Computed values

Calculations on BaSrBi6 (P4/mmm, #123) (-2% uniaxial strain along [100]) with PET-OMAD-S (machine-learned potential) yield an average volume per atom of 31.5 A^3/atom. Calculations on Hf3Si3N8 (C2, #5) with r2SCAN yield an average volume per atom of 11.6 A^3/atom. With MACE-MPA-0 (machine-learned potential), we obtain for Hf2NbO6 (P-3m1) (-2.4% uniaxial strain along [0001]) an average volume per atom of 10.7 A^3/atom. With PET-MAD-S 1.6 (machine-learned potential), we obtain for TiMoS5 (Pmn21, #31) (at 2 GPa) an average volume per atom of 21.3 A^3/atom. Calculations on CoSb6Te2 (P-62m, #189) with PBE yield an average volume per atom of 27.3 A^3/atom. Calculations on Zr2Si4C5Ge (P3m1, #156) with r²SCAN+rVV10 yield an average volume per atom of 13.1 A^3/atom. As measured, NiAl (Pm-3m) has a volume of 11.96 Å³/atom (diffraction). With PBEsol, we obtain for B2 nickel monoaluminide (Pm-3m, #221) an average volume per atom of 11.7 A^3/atom. With r²SCAN+D3(BJ)-ATM, we obtain for SiSn (P63/mmc, #194) an average volume per atom of 22.2 A^3/atom. Experiment gives unstrained LaAlO3 (Pm-3m) a volume of 11.11 Å³/atom (diffraction). With PET-OMat-S (machine-learned potential), we obtain for cubic lanthanum aluminate (+1% uniaxial strain along [001]) an average volume per atom of 11.1 A^3/atom. With PBE+D3(BJ), we obtain for 2H-tin disulfide (P-3m1, #164) (+1% uniaxial strain along [1-100]) an average volume per atom of 22.6 A^3/atom. With GFN1-xTB (tight binding), we obtain for CoNiSi4 (R-3m, #166) (-1% biaxial strain in the (0001) plane) an average volume per atom of 14.1 A^3/atom. As measured, unstrained Mo2B (I4/mcm) has a volume of 12.15 Å³/atom (diffraction). Calculations on tetragonal dimolybdenum boride (I4/mcm, #140) (+1% biaxial strain in the (001) plane) with MACE-MPA-0 (machine-learned potential) yield an average volume per atom of 12.1 A^3/atom. Calculations on CaGa2 (P63/mmc, #194) with PBEsol yield an average volume per atom of 20.4 A^3/atom. Calculations on NaLiMg2F6 (Amm2, #38) (at 5 GPa) with PBEsol yield an average volume per atom of 9.8 A^3/atom. With PBE, we obtain for RuNiCu (P3m1, #156) an average volume per atom of 12.4 A^3/atom. Calculations on InSbSeTe2 (R3m, #160) with rev-vdW-DF2 yield an average volume per atom of 30.1 A^3/atom. Calculations on InGaAlN3 (P3m1) (+2.4% uniaxial strain along [0001]) with MACE-MPA-0 (machine-learned potential) yield an average volume per atom of 12.8 A^3/atom. Calculations on Ge2SiN4 (P21/m, #11) with PBE yield an average volume per atom of 12.1 A^3/atom. In the lab, SrZrO3 (Pnma) shows a volume of 13.79 Å³/atom (diffraction). With PBEsol, we obtain for SrZrO3 (strontium zirconate) (P4/mbm, #127) an average volume per atom of 13.8 A^3/atom. With PBE, we obtain for Ta2NbN3 (Cm, #8) (-2% biaxial strain in the (001) plane) an average volume per atom of 10.7 A^3/atom. With PBEsol, we obtain for Mn2CoNi2 (I4mm, #107) (remark: doubtful) an average volume per atom of 10.3 A^3/atom. Calculations on TiNbAlC (P-3m1, #164) (-4.5% uniaxial strain along [0001]) with r2SCAN yield an average volume per atom of 13.9 A^3/atom. Calculations on Sb3As (R-3m, #166) (+3% biaxial strain in the (0001) plane) with PET-OMAD-S (machine-learned potential) yield an average volume per atom of 28.5 A^3/atom. With PET-OMAD-S (machine-learned potential), we obtain for Sc2PtPd (Fm-3m) an average volume per atom of 17.3 A^3/atom. With PET-OMAD-S (machine-learned potential), we obtain for BiSbSe3 (R3m, #160) an average volume per atom of 25.6 A^3/atom. With vdW-DF2, we obtain for HfZr2TiSi4 (Pm, #6) (+2% biaxial strain in the (001) plane) an average volume per atom of 18.3 A^3/atom. As measured, LiI (Fm-3m) at ambient pressure has a volume of 27.00 Å³/atom (diffraction). With r2SCAN, we obtain for LiI (Fm-3m) (at 2 GPa) an average volume per atom of 25.0 A^3/atom. In experiments on unstrained RbCd4As3 (R-3m), the volume is 26.70 Å³/atom (200 K, diffraction). Calculations on RbCd4As3 (R-3m) (+2% biaxial strain in the (0001) plane) with PET-OMat-S (machine-learned potential) yield an average volume per atom of 29.2 A^3/atom. With LDA, we obtain for wurtzite SiGe (P63mc) (-2.4% uniaxial strain along [11-20]) an average volume per atom of 20.2 A^3/atom. Calculations on GaAlNP (Pm) with PBEsol yield an average volume per atom of 15.2 A^3/atom. Calculations on Al4SbPAs2 (Pm, #6) (-3% biaxial strain in the (001) plane) with r2SCAN yield an average volume per atom of 22.7 A^3/atom. As measured, ZnS (P63mc) has a volume of 19.71 Å³/atom (8-layer polytype, diffraction). Calculations on 8H-zinc sulfide (P63mc, #186) with LDA yield an average volume per atom of 19.0 A^3/atom.